We ran DFT-PBEsol on Ga2Al2SiCO2 in P3m1 (2 + 2 superlattice) and found that its density is 4.019 g/cm3, its ⟨d_NN⟩ is 1.998 Å, its cell length a is 3.172 Å, its c-axis lattice parameter is 25.18 Å, its average distance between C and its 4 nearest neighbours is 1.901 Å and its average distance between Si and its 4 nearest neighbours is 2.656 Å.

Experiment gives W0.5Mo0.5SeS (alloy, P63/mmc) an optical gap of 1.74 eV (nanostructure, UV-Vis absorbance). We ran GW (G0W0@PBE) on ordered W₀.₅Mo₀.₅SeS in No. 156 (2/2 SL) (remark: doubtful) and found that its calculated band gap is 1.35 eV.

When a 2D slab of GaS (180°-twisted bilayer with S in the hollow position) is calculated with PBE+D4, the IP is 5.95 eV.

We ran MACE-MPA-0+D3(BJ) (machine-learned potential) on a 2D slab of MoS₂ (bilayer, parallel stacking, S above a hollow site) and found that its adhesion energy between the two layers is 0.562 J m-2.

When ordered Cd₀.₂₅Hg₀.₂₅Zn₀.₅S₀.₅Se₀.₅ in No. 156 (1/1 SL) is calculated with Stillinger-Weber (force field), the modulus of rigidity (Hill average) is 32.60 GPa, the Hill-averaged Young's modulus is 84.53 GPa, the C11 is 114.0 GPa, the C12 is 47.08 GPa, the C13 is 44.42 GPa and the C33 is 122.6 GPa.

When wurtzite AlAs is calculated with PBE+D3(BJ), the directionally averaged hole effective mass (harmonic mean) is 0.295 m0.

When HfZrCN in No. 12 (1/1 SL) is calculated with DFT-PBEsol, the electronic density of states near the Fermi level (within about 0.4 eV) is 0.246 states/eV per atom.

When ZrClF in No. 194 is calculated with DFT-PBEsol (remark: doubtful: it includes the strain energy of another functional's geometry), the enthalpy of formation is -1.84 eV/atom.

We ran DFT-PBEsol on BaO₂ in No. 63 and found that its electron band mass is 0.87 m0.

When CoCu in No. 164 is calculated with DFT-PBEsol, the electronic density of states near the Fermi level (within about 0.4 eV) is 0.650 states/eV per atom, the spin polarization around the Fermi energy is -48.96 % and the largest atomic spin magnetic moment is 1.726 Bohr magnetons.

When SnGeSi₄ in No. 119 (1/1 SL) is calculated with GW (G0W0@PBE), the calculated band gap is 0.76 eV.

We ran PET-OMat-S (machine-learned potential) on VCoCuAl in No. 99 and found that its incompressibility is 154 GPa.

When a sheet of WSSe (two layers, parallel, S over a hollow) is calculated with HSE06@PBE, the calculated band gap is 1.47 eV.

When AlGaP2 in P-4m2 (2 + 2 superlattice) is calculated with DFT-PBE, the density is 3.158 g/cm3, the ⟨d_NN⟩ is 2.382 Å, the cell length a is 3.895 Å, the c-axis lattice parameter is 11.00 Å, the average distance between Ga and its 4 nearest neighbours is 2.386 Å and the average distance between Al and its 4 nearest neighbours is 2.382 Å.

We ran DFT-PBE on TiNbCuRuAl₄ in No. 25 (1/1 SL) and found that its cell volume per atom is 15.2 Å³ per atom.

Experimentally, Mg3Sb2 (P-3m1) has a band gap of 0.82 eV (α, 298 K). When α-Mg₃Sb₂ is calculated with TASK, the calculated band gap is 1.37 eV.

When Pd₂PbGe in No. 31 is calculated with DFT (LDA), the cell volume per atom is 17.8 Å³ per atom.

We ran DFT (LDA) on Ba₂TiRuO₆ in No. 123 (remark: doubtful: it includes the strain energy of another functional's geometry) and found that its enthalpy of formation is -2.97 eV/atom.

When Ir₂Cu₃Ni₃ in No. 10 (1/1 SL) is calculated with DFT (LDA), the calculated band gap is 0.00 eV.

When Mg4SSeTe2 in P4mm is calculated with DFT-PBE, the enthalpy of formation is -1.02 eV/atom.

We ran PBE+D3(BJ) on a 2D slab of Bi₂Se₂Te (2L, θ = 180°, Se atop Se) and found that its electron affinity χ is 4.72 eV.

We ran PBE+D3(BJ) on a sheet of SnS2 (two layers, parallel, S over S) and found that its adhesion energy between the two layers is 0.188 J m-2.

When AgAuTl₂O₄ in No. 187 is calculated with HSE03, the calculated band gap is 0.00 eV.

We ran DFT-PBEsol on La₂MnCoSi₂ in No. 115 and found that its cell length a is 4.062 Å, its c-axis lattice parameter is 7.005 Å, its density is 6.432 g/cm3, its ⟨d_NN⟩ is 2.545 Å and its average distance between Si and its 4 nearest neighbours is 2.321 Å.

When TiMo₂RuN₂ in No. 44 is calculated with DFT-r2SCAN, the enthalpy of formation is -0.56 eV/atom.

We ran DFT (LDA) on Zn2GeS4 in I-42m and found that its enthalpy of formation is -0.68 eV/atom.

When Nb2TiMoN4 in P-3m1 (1 + 1 superlattice) is calculated with MACE-MPA-0 (machine-learned potential), the C44 is 141.1 GPa, the Voigt-Reuss-Hill Poisson ratio ν_VRH is 0.300, the longitudinal acoustic velocity (polycrystalline average) is 8.637 km/s, the transverse sound velocity v_t of the polycrystalline aggregate is 4.615 km/s and the Debye temperature from elastic constants is 702.9 K.

When Ti₂CuRuNi₂Al₂ in No. 99 (2/2 SL) is calculated with WC, the electronic density of states near the Fermi level (within about 0.4 eV) is 0.595 states/eV per atom, the spin polarization around the Fermi energy is 2.08 % and the largest atomic spin magnetic moment is 0.151 Bohr magnetons.

Measurements on SrS (Fm-3m) find a volume of 27.26 Å³/atom (diffraction). We ran r2SCAN+D3(BJ) on NaCl-type SrS and found that its cell volume per atom is 27.2 Å³ per atom.

We ran PBE+D3(BJ) on a sheet of VS2 and found that its electron affinity χ is 5.90 eV.

When a sheet of BiSbSTe2 (two layers, parallel, Te over Sb) is calculated with PBE+D3(BJ) (remark: doubtful), the IP is 4.87 eV.

When SnHfO₄ in No. 65 is calculated with DFT-PBE, the electron band mass is 0.32 m0.